## SrIrGe3 (I4mm)
r2SCAN with spin-orbit coupling results
Fermi-surface-averaged spin splitting in r²SCAN: 167 meV

## BaAgP (P63/mmc)
r2SCAN+rVV10 results
mean atomic volume: 26 Å^3/atom
measured: volume 25.76 Å³/atom (diffraction)

## NbRuSb half-Heusler
r²SCAN results
fraction of bulk lattice thermal conductivity retained at a grain size of 50 nm at room temperature (r2SCAN): 44 %

## NbVO5 (Cc)
r²SCAN results
mean atomic volume: 14 Å^3/atom